Simulation summary

According to r2SCAN meta-GGA, TiSi4C5 [I-4m2, no. 119] has a ΔH_f of -0.28 eV per atom.
According to PET-OMat-S (machine-learned potential), the Pd-Pt-Au-Cu compound PdPtAuCu2 [Cm, no. 8] has an aggregate shear-wave velocity V_S of 1.733 km s⁻¹ and a Debye temperature from elastic constants of 238.2 K.
According to HSE06 hybrid DFT, strontium palladium fluoride (SrPdF6) [Fm-3m, no. 225] has a volume of 19.9 Å^3/atom.
According to DFT-LDA, As2Te5 [Fdd2, no. 43] has a lowest optical-branch frequency at the BZ center (negative for an imaginary mode) of -31.47 cm-1.
At the EAM (force field) level, Fe2Cu3 [I4/mmm] shows a lowest optical-branch frequency at the BZ center (negative for an imaginary mode) of 92.51 cm-1.
At the rVV10 level, Rb2NaAgTiSe4 [C222, no. 21] shows a hole conductivity effective mass (directional harmonic mean) of 0.873 m_0.
According to BLYP, In5PSb4 [R3m, no. 160] (+3% biaxial strain in the (0001) plane, other dimensions held) has a calculated energy band gap of 0.00 eV.
At the r2SCAN meta-GGA level, BeZnCd2S2Se2 [Pm] shows a ρ of 4.835 g/cm³, an average distance from each atom to its closest neighbor of 2.313 Å, a cell length a of 6.477 Å, a b lattice parameter of 3.965 Å, a c-axis lattice parameter of 6.970 Å and a β (conventional cell) of 90.27 °.
According to r2SCAN meta-GGA, platinum telluride (PtTe5) [P2/m, no. 10] (+1.12% shear strain between [010] and [100]) has a lowest optical-branch frequency at the BZ center (negative for an imaginary mode) of 37.01 cm-1.
According to r2SCAN meta-GGA, FeSi-type RuGe (-1% uniaxial strain along [111]) has an elastic strain energy of 1.439 meV per atom and a uniaxial stress σ (positive in tension) of -3.096 GPa.
According to HSE06 hybrid DFT, barium indium germanide (BaInGe) [P3m1, no. 156] (remark: doubtful: it includes the strain energy of another functional's geometry) has a ΔH_f of -0.53 eV per atom.
According to DD-r²SCANH, cesium bismuth sulfide (CsBiS2) [R3m, no. 160] has a calculated E_g (direct) of 2.522 eV. In the lab, CsBiS2 (β, CsSbS2 type, P21/c) shows a band gap of 1.43 eV.
At the GGA-PBEsol level, Al2SiS [I-42d, no. 122] (+2% uniaxial strain along [100]) shows an elastic strain energy of 1.462 meV per atom and a uniaxial stress σ (positive in tension) of 1.156 GPa.
At the revTPSS level, LiLu2AuO2Te2 [P-4m2, no. 115] (remark: doubtful: it includes the strain energy of another functional's geometry) shows a ΔH_f of -2.00 eV per atom.
According to mTASK, aluminium monotelluride [P6_3/mmc, no. 194] has a DOS within ~0.2 eV of E_F of 0.172 states/eV per atom and a Fermi velocity averaged over the Fermi surface of 6.754 10⁵ m/s.
According to HSE06 hybrid DFT, yttrium indium nitride (YInN2) [I4_1/amd, no. 141] (on the lattice of ScInN2) has a calculated E_g (direct) of 3.172 eV.
According to PET-MAD-S 1.6 (machine-learned potential), potassium metaaluminate [P4_12_12, no. 92] has a volume of 14.6 Å^3/atom. In experiments on KAlO2 (Pbca), the volume is 14.35 Å³/atom (300 K, diffraction).
According to r2SCAN meta-GGA, GaAl2N3 [P3m1] (+2% biaxial strain in the (0001) plane) has an elastic strain energy of 12.63 meV per atom and an average in-plane stress (tensile positive) of 9.348 GPa.
At the rVV10+SOC level, Zr3S2Se4 [P-3m1, no. 164] (+1% biaxial strain in the (0001) plane) shows a calculated E_g (direct) of 0.523 eV.
According to GGA-PBEsol, Mg2CdHgS3Se [Pm, no. 6] has a ΔH_f of -0.89 eV per atom.
At the GGA-PBEsol level, barium dicarbide [C2/c, no. 15] shows a volume of 22.6 Å^3/atom.
According to vdW-DF-cx, AlGa4N3O3 [Pmm2] has a calculated energy band gap of 1.70 eV.
According to rVV10, NbWSSe3 [P3m1, no. 156] (-1.6% biaxial strain in the (0001) plane) has a DOS within ~0.2 eV of E_F of 0.550 states/eV per atom, an elastic strain energy of 7.226 meV per atom and an average in-plane stress (tensile positive) of -3.373 GPa.
At the rev-vdW-DF2 level, the Pd-Cu-Ga compound PdCuGa4 [P4/mmm, no. 123] shows a calculated energy band gap of 0.00 eV.